Computed values

PBEsol+D3(BJ)-ATM run on ScInS₂ (#194) (remark: without LO-TO splitting) finished: highest Γ-point phonon frequency = 372 1/cm
HSE06 run on HfNi₂Si₂ (#139), at 10 gigapascals (remark: without LO-TO splitting) finished: highest Γ-point phonon frequency = 548 1/cm
PBEsol run on MgV₂O₆ (#38) (remark: without LO-TO splitting) finished: highest Γ-point phonon frequency = 1061 1/cm [experimental value: MgV2O6 (C2/m): highest zone-centre phonon = 925 cm⁻¹ (powder, Raman)]
PBEsol run on Li3PO4 (P-43m) (remark: without LO-TO splitting) finished: highest Γ-point phonon frequency = 1036 1/cm [experimental value: Li3PO4 (Pnma): highest zone-centre phonon = 1153 cm⁻¹ (powder, infrared absorption)]
r2SCAN+D3(BJ) run on TiSn3S3Se5 (P3m1), +0.8% uniaxial strain along [1-100] (remark: doubtful; without LO-TO splitting) finished: highest Γ-point phonon frequency = 335 1/cm
HSE06 run on Ba₃NbSn₂O₉ (#164) (remark: without LO-TO splitting) finished: highest Γ-point phonon frequency = 720 1/cm
r2SCAN run on Au₃In (#221) (remark: without LO-TO splitting) finished: highest Γ-point phonon frequency = 130 1/cm
r2SCAN run on CaLiSb (#139) (remark: without LO-TO splitting) finished: highest Γ-point phonon frequency = 307 1/cm
r2SCAN run on Al₅P₄Sb (#8) (remark: without LO-TO splitting) finished: highest Γ-point phonon frequency = 436 1/cm
revPBE0 run on Pb₃Hf₂O₇ (#139) (remark: without LO-TO splitting) finished: highest Γ-point phonon frequency = 711 1/cm
PBEsol run on CsRbZn₂Bi₂ (#164) (remark: without LO-TO splitting) finished: highest Γ-point phonon frequency = 163 1/cm
PET-OMat-S (machine-learned potential) run on ZrIr2Pd (P4/mmm), on the lattice of ZrIr2Ni (remark: without LO-TO splitting) finished: highest Γ-point phonon frequency = 236 1/cm
PBEsol run on Cd2Pb2P3Sb (C2), on the lattice of Cd2Sn2P3Sb (remark: without LO-TO splitting) finished: highest Γ-point phonon frequency = 316 1/cm
GFN1-xTB (tight binding) run on TaSi₃CGe₃ (#25) (remark: without LO-TO splitting) finished: highest Γ-point phonon frequency = 748 1/cm
HISS+SOC run on SrCa₄CdS₆ (#12) (remark: without LO-TO splitting) finished: highest Γ-point phonon frequency = 279 1/cm
PBEsol run on Mg₄Nb₂O₉ (#176) (remark: without LO-TO splitting) finished: highest Γ-point phonon frequency = 815 1/cm
LDA run on BN (#42), [001]–[100] shear strain: +6.75% (remark: without LO-TO splitting) finished: highest Γ-point phonon frequency = 1415 1/cm [experimental value: unstrained BN (hexagonal, P63/mmc): highest zone-centre phonon = 1370 cm⁻¹ (Lorentz oscillator parameters from literature infrared data)]
PBEsol run on LuWO₄ (#65) (remark: without LO-TO splitting) finished: highest Γ-point phonon frequency = 789 1/cm
r2SCAN run on PbPtWO6 (P312) (remark: without LO-TO splitting) finished: highest Γ-point phonon frequency = 756 1/cm
PBEsol run on LiMgH3 (R3c), +2.25% shear strain between [11-20] and [1-100] (remark: without LO-TO splitting) finished: highest Γ-point phonon frequency = 1375 1/cm
PBEsol run on MgCdZn2S4 (Cm), +1.6% biaxial strain in the (001) plane (remark: without LO-TO splitting) finished: highest Γ-point phonon frequency = 341 1/cm
PET-MAD-S 1.6+D3(BJ) (machine-learned potential) run on PbSi₄C₅ (#119) (remark: without LO-TO splitting) finished: highest Γ-point phonon frequency = 861 1/cm
r2SCAN run on Pd3In (Pm-3m), +1.6% uniaxial strain along [110], other dimensions held (remark: without LO-TO splitting) finished: highest Γ-point phonon frequency = 189 1/cm
SevenNet-l3i5 (machine-learned potential) run on Sr₂IrBiO₆ (#2), constrained to the Ba₂IrBiO₆ lattice (remark: without LO-TO splitting) finished: highest Γ-point phonon frequency = 594 1/cm